## NaZnHBr2 [Pmmm], at 5 GPa
PET-OMat-S (machine-learned potential) results
mean atomic volume: 18.3 Å³ per atom

## ordered Sn₀.₅Si₀.₅O₂ [No. 65]
r²SCAN results
mean atomic volume: 9.9 Å³ per atom

## beta-InSe [P63/mmc]
PBEsol+D3(BJ) results
mean atomic volume: 27.8 Å³ per atom

## BC8 Sn
MACE-MPA-0 (machine-learned potential) results
mean atomic volume: 32.7 Å³ per atom
observed: Sn (I41/amd): volume = 27.05 Å³/atom (diffraction)

## ZrPtSe4 [P2/m]
rev-vdW-DF2 results
mean atomic volume: 23.1 Å³ per atom

## SnAuPr [No. 194]
GGA-PBE results
mean atomic volume: 26.1 Å³ per atom

## hexagonal TiBaS₃ [No. 194]
GGA-PBE results
mean atomic volume: 23.3 Å³ per atom
observed: volume = 22.92 Å³/atom (diffraction)

## NaAgSe [P4/nmm]
PET-OMat-S (machine-learned potential) results
mean atomic volume: 22.4 Å³ per atom

## Hg₂B [No. 136]
PET-MAD-S 1.6 (machine-learned potential) results
mean atomic volume: 18.8 Å³ per atom

## CaPd₅Se [No. 123]
DFT-LDA results
mean atomic volume: 16.1 Å³ per atom

## cubic antiperovskite Sr₃NP
GGA-PBE results
mean atomic volume: 26.1 Å³ per atom

## Sn₄CdCo [No. 140]
GGA-PBE results
mean atomic volume: 23.0 Å³ per atom

## CsCl-type ScMg, ε_[110] = +2%, uniaxial
GGA-PBEsol results
mean atomic volume: 22.8 Å³ per atom

## RhBaSrO₄ [No. 107], biaxially strained by +1.2% in the (001) plane
PET-OMat-S (machine-learned potential) results
mean atomic volume: 15.2 Å³ per atom

## MnGeO₃ [No. 161], under an applied pressure of 5 GPa
GGA-PBEsol results
remark: not the ground state
mean atomic volume: 9.8 Å³ per atom
observed: MnGeO3 (Pbca) at ambient pressure: volume = 12.20 Å³/atom (diffraction)

## AgNa₃S₂ [No. 72]
SevenNet-l3i5 (machine-learned potential) results
mean atomic volume: 23.7 Å³ per atom
observed: volume = 23.06 Å³/atom (diffraction)

## Al₂GaN₃ [No. 8], biaxially strained by +0.75% in the (010) plane
GGA-PBEsol results
mean atomic volume: 10.9 Å³ per atom

## Al₉CuAg₂ [No. 123]
EAM (force field) results
mean atomic volume: 16.3 Å³ per atom

## 6H-ZnS, ε_[0001] = -3%, uniaxial
GGA-PBE results
mean atomic volume: 19.9 Å³ per atom
observed: unstrained ZnS (4-layer polytype, P63mc): volume = 19.81 Å³/atom (diffraction)

## PdScC₂ [No. 129]
PET-OMat-S (machine-learned potential) results
mean atomic volume: 12.2 Å³ per atom

## ordered Hf₀.₂₅Zr₀.₅Ti₀.₂₅N [No. 69]
BLYP results
mean atomic volume: 12.0 Å³ per atom

## WHfCN [No. 156], ε_[0001] = +1%, uniaxial
GGA-PBEsol results
mean atomic volume: 11.1 Å³ per atom

## ordered GaSb₀.₅As₁.₅ [No. 44]
PET-MAD-S 1.6 (machine-learned potential) results
mean atomic volume: 24.5 Å³ per atom

## TiNbCN [R3m]
GGA-PBE results
mean atomic volume: 10.5 Å³ per atom